IrDyGe [#62] by r2SCAN → coherence length ξ of the defect-free superconductor calculated with the r2SCAN functional 3042 nm, London magnetic penetration depth of the defect-free crystal from r2SCAN 83 nm, electron–phonon coupling constant times mean square phonon energy in r2SCAN 78 meV², α²F-weighted log-average phonon energy from r2SCAN 11.7 meV
triclinic Mo2Ag2O7 by HSE06 → theoretical minimum direct energy gap 3.07 eV [measured: smallest direct gap = 2.71 eV (diffuse reflectance)]
MgAg2GeTe4 [#82], temperature: 900, bands: hse06, carriers: electrons, doping: 19 by r2SCAN's bands fitted to HSE06's (with spin-orbit coupling) → electronic band gap used (HSE06 hybrid functional, spin-orbit effects included) 0.90 eV
HoAsO4 [#141] by the Bethe-Salpeter equation for an X-ray absorption spectrum (on r2SCAN's bands) → X-ray absorption cross section at the first maximum of the oxygen K edge from the Bethe–Salpeter equation 2.24 Mb
Ca6HfO8 [Fm-3m] by r2SCAN+rVV10 → modulus of rigidity 76 GPa, modulus of elasticity 186 GPa
TeSeO4 [#46] by HSE06, of the electrons alone, at long wavelengths → optical birefringence 0.402, n 1.987
cubic CaZrF6 [Fm-3m] by HSE06 → theoretical minimum direct energy gap 9.26 eV
Au2BaSiSe4 [#20] by r2SCAN+rVV10 → modulus of rigidity 13 GPa, modulus of elasticity 35 GPa
Ruddlesden-Popper FeSr2O4 by r2SCAN → enthalpy of formation -2.5 eV atom⁻¹
Th2Se3 [R-3m] by r2SCAN+rVV10 → volume per atom 30 Å^3/atom
In2MgCu2S5 [#20], (011) face by r2SCAN → surface energy γ 0.6 J/m²
GaMg2PN4 [#31] by HSE06 → theoretical bandgap 4.0 eV
V2CuO6 [#2] by r2SCAN+U → modulus of rigidity 30 GPa, modulus of elasticity 73 GPa
Zn2HgTe3 [#9] by phonons at Γ and the response to a field (r2SCAN) → static dielectric constant ε_s (AMSET input) 13.8, effective polar-mode energy E_po 16 meV
TaI2Br2 [#71] by AMSET without the carriers' screening of phonons (r2SCAN's bands fitted to HSE06's, with spin-orbit coupling) → relative contribution of polar optical phonons to hole scattering in the pure crystal at 900 K 92 %, p-type power factor anisotropy at 900 K (AMSET, best-axis peak over worst-axis value at the same doping) 2.0, AMSET best-axis power factor S²σ at optimal hole doping at 900 K 3.1 μW/(cm K²), AMSET-predicted p-type electrical conductivity at a carrier density of 10¹⁹ cm⁻³ and T = 900 K 0.00 S/cm, μ_h (p = 10¹⁹ cm⁻³, 900 K, AMSET) 0.0 cm² V⁻¹ s⁻¹
Ca2PtAg [P21/m] by phonons alone in r2SCAN, at 300 K → r2SCAN electron mean free path at 300 K 20.9 nm